HSE06 gives cubic BAs (F-43m) a cell volume per atom of 13.6 Å^3/atom. When it is measured, the volume is 13.63 Å³/atom (diffraction).

PBEsol gives V2W3 (R-3m) (remark: doubtful) a ρ × λ (directional average) of 8.807 10⁻¹⁶ Ω m².

PET-OMat-S (machine-learned potential) predicts that WO3 (P-42_1m) (ε_biax = -2.25% in the (100) plane) (remark: doubtful; without LO-TO splitting) has a highest-frequency Γ mode without LO–TO splitting of 995 cm-1.

MACE-MPA-0 (machine-learned potential) gives CdSnP2 chalcopyrite (shear strain of +4.5% between the [001] and [100] directions) a lowest zone-centre optic mode frequency (negative when imaginary) of 51.75 cm-1.

PBEsol gives AuNi2 (I4/mmm) a mean density of states in a window of roughly ±0.4 eV centred on EF of 1.356 states/eV per atom, a DOS spin polarization near EF of -58.71 %, a G_VRH of 59.26 GPa, a Hill-averaged Young's modulus of 161.8 GPa, a frequency of the highest optical mode at Γ in the computed cell of 253.9 cm-1 and a maximum spin magnetic moment on a single atom of 0.564 μB.

SevenNet-l3i5 (machine-learned potential) predicts that KLi2Sb (Fm-3m) has a lowest zone-centre optic mode frequency (negative when imaginary) of 103.6 cm-1.

HSE06 gives RbNa2H3 (Immm) (-0.75% uniaxial strain along [001]) a longest Na–neighbour distance in the first coordination sphere of 2.392 Å and a mean transverse normal strain of 0.159 %.

PBEsol+DMFT predicts that WRu3 (Pm-3m) has a long-time d-shell moment in the paramagnet (maximum over sites) of 0.138 μB, a max. instantaneous d moment of 1.556 μB and a quasiparticle mass enhancement of 1.173.

vdW-DF3-opt1 gives ZrAgGa2 (P4/mmm) (at 3 GPa) a mean density of states in a window of roughly ±0.2 eV centred on EF of 0.353 states/eV per atom and a mean Fermi speed of 6.306 10⁵ m/s.

HSE06 gives Ca2Zr2PbGeO10 (P1) (remark: doubtful: it includes the strain energy of another functional's geometry) a mixing energy relative to CaZrGeO5 and CaZrPbO5 in the P-1 structure of 21.47 meV per atom.

r2SCAN predicts that CuGaSSe (I2_12_12_1) has a cell volume per atom of 20.1 Å^3/atom.

HSE06 gives Ge5SSeTe3 (Cm) (ε_biax = +1% in the (001) plane) a calculated smallest direct gap of 1.018 eV, an E_strain of 0.882 meV per atom and a direction-averaged in-plane stress σip (positive for tension) of 0.553 GPa.

HSE06 gives MgHg2Te3 (Imm2) (at 2 gigapascals) a calculated band-gap energy of 1.10 eV.

MACE-MPA-0+D3(BJ) (machine-learned potential) gives Sr2ScNbO6 (Fm-3m) a bulk modulus B of 152 GPa.

rVV10 gives Al2SnSi3O11 (P1) a calculated band-gap energy of 2.05 eV.

LDA predicts that La2YAlN (P4/mmm) has a transverse sound velocity vt of the polycrystalline aggregate of 2.949 km/s and a Debye temperature from elastic constants of 340.1 K.

LDA predicts that Na2CdGeS4 (I-4) (remark: doubtful) has a directionally averaged hole effective mass (harmonic mean) of 0.626 m0.

rVV10 predicts that SiBr2Cl (C2/m) (at 1.5 gigapascals) (remark: without LO-TO splitting) has a highest-frequency Γ mode without LO–TO splitting of 568 cm-1.

PET-OMAD-S (machine-learned potential) gives Ti3Ru2Zn (P4/mmm) a bulk modulus B of 165 GPa.

LDA gives Mg3BeN2O (P4/mmm) (remark: doubtful: it includes the strain energy of another functional's geometry) a formation energy of -1.56 eV per atom.

LDA predicts that AlFeB2O6 (R-3) (remark: not the ground state; doubtful) has an electron effective mass of 6.11 m0.

MACE-MPA-0 (machine-learned potential) predicts that CdGa4P4Se (R3m) (+1% [0001] uniaxial strain) has an E_strain of 0.800 meV per atom and a uniaxial normal stress (compression negative) of 1.150 GPa.

PET-OMat-S (machine-learned potential) predicts that Zr2Ag (Immm) has a formation energy of -0.12 eV per atom.

r2SCAN predicts that TaAs2 (P6_422) (remark: without LO-TO splitting) has a highest-frequency Γ mode without LO–TO splitting of 209 cm-1. As measured, TaAs2 (monoclinic, C2/m) has a highest zone-centre phonon of 286.3 cm⁻¹ (single crystal, 10 K, polarized Raman scattering).